Simulation summary

[r²SCAN] nickel tungsten oxide (P2/c), +1.5% biaxial strain in the (100) plane (remark: not the ground state): volume = 10.8 Å³/atom; vs experiment: unstrained NiWO4 (P2/c): volume 10.65 Å³/atom (diffraction)
[PET-OMAD-S (machine-learned potential)] Ta4Au (Fmmm): volume = 17.4 Å³/atom
[rev-vdW-DF2] AlB2N3 (Cm), -1% biaxial strain in the (001) plane: volume = 8.6 Å³/atom
[HSE06] Ag2NaAsSe4 (I-4): volume = 27.8 Å³/atom
[vdW-DF3-opt1] GeSi3 (R3m), -0.8% biaxial strain in the (0001) plane: volume = 20.5 Å³/atom
[vdW-DF2] copper zinc tin sulphide (I-4), -1.5% uniaxial strain along [001]: volume = 22.2 Å³/atom; vs experiment: unstrained Cu2ZnSnS4 (I-4): volume 20.02 Å³/atom (293 K, diffraction)
[PET-MAD-S 1.6 (machine-learned potential)] cadmium diarsenide (I4122), -1% biaxial strain in the (001) plane: volume = 25.3 Å³/atom
[HSE06] NaCl-type cadmium(II) selenide: volume = 23.0 Å³/atom; vs experiment: CdSe (P63mc): volume 28.05 Å³/atom (diffraction)
[WC] MgSnPAs (I212121): volume = 26.1 Å³/atom
[HSE06] Zr2Co (I4/mcm): volume = 18.3 Å³/atom; vs experiment: volume 18.62 Å³/atom (diffraction)
[PET-OMAD-S (machine-learned potential)] Os3RuSe8 (R-3): volume = 17.4 Å³/atom
[r²SCAN] body-centered tetragonal zinc monoxide: volume = 12.3 Å³/atom; vs experiment: ZnO (P63mc): volume 11.90 Å³/atom (293 K, diffraction)
[SevenNet-l3i5 (machine-learned potential)] PbTi2SnO6 (Amm2): volume = 14.3 Å³/atom
[LDA] Mn3ZnC (Pm-3m) (remark: doubtful): volume = 10.4 Å³/atom
[r2SCAN+D3(BJ)] rocksalt magnesium selenide, +2.4% uniaxial strain along [001]: volume = 20.3 Å³/atom
[PBEsol] BaAgO2 (Cmcm): volume = 17.5 Å³/atom
[EAM (force field)] Ti4NiAg (P4/mmm): volume = 16.7 Å³/atom
[PET-OMAD-S (machine-learned potential)] MgMoN2 (P63/mmc), at 12 GPa: volume = 9.2 Å³/atom; vs experiment: MgMoN2 (P63/mmc) at ambient pressure: volume 9.68 Å³/atom (298 K, diffraction)
[PET-OMat-S (machine-learned potential)] ScIn2AlN4 (Amm2): volume = 14.3 Å³/atom
[optB86b-vdW+U] Zn2CdTe3 (Cmc21): volume = 30.3 Å³/atom
[PBEsol] CdMgS2 (Pmn21), +1.2% uniaxial strain along [001]: volume = 23.6 Å³/atom
[WC] BeMgGeTe4 (I-4): volume = 29.3 Å³/atom
[r2SCAN-L] Zr3Mn2Pd (P4/mmm): volume = 17.0 Å³/atom
[HSE06] MgScCu2Ag2 (Imm2): volume = 17.2 Å³/atom